With HSE06, we obtain for Ga3Al2N2As3 [R3m] a calculated band gap Eg of 0.00 eV.
As measured, YNbO4 (C2/c) has a band gap of 4.1 eV (powder, absorption edge and luminescence excitation). With optB86b-vdW, we obtain for YNbO4 [P2/c] a calculated band gap Eg of 3.22 eV.
Calculations on Cu2Te2S [C2/m] ((001) biaxial strain, ε = +3%) with optB86b-vdW yield a calculated band gap Eg of 0.00 eV.
Calculations on Ag2In2Se3S [Pm] (-1% uniaxial strain along [010]) with PBEsol yield a calculated band gap Eg of 0.00 eV.
Calculations on Ba3Bi2 [P-3m1] with HSE06 yield a calculated band gap Eg of 0.65 eV.
Calculations on Ca3CdO4 [Pmmm] ((001) biaxial strain, ε = -1%) with HSE06 yield a calculated band gap Eg of 3.72 eV.
With DD-r2SCANH, we obtain for ordered Sn0.5Si0.5O2 [Cmmm] ((001) biaxial strain, ε = -1.5%) a calculated band gap Eg of 5.68 eV.
With B1WC, we obtain for Sn2TiS3Se3 [P3m1] a calculated band gap Eg of 1.04 eV.
Calculations on Zn2SSe [P3m1] (+1% biaxial strain in the (0001) plane, other dimensions held) with WC yield a calculated band gap Eg of 1.31 eV.
With r2SCAN, we obtain for ordered AlP0.25As0.75 [R3m] (ε_biax = +2% in the (0001) plane, all other strains zero) a calculated band gap Eg of 1.78 eV.
Calculations on YCuS2 [P-421m] with HSE06 yield a calculated band gap Eg of 2.30 eV.
When unstrained PbHfO3 (perovskite, Pbam) is measured, the band gap is 3.4 eV (optical measurement). Calculations on PbHfO3 [R3m] ((0001) biaxial strain, ε = -0.75%) with PBEsol yield a calculated band gap Eg of 2.92 eV.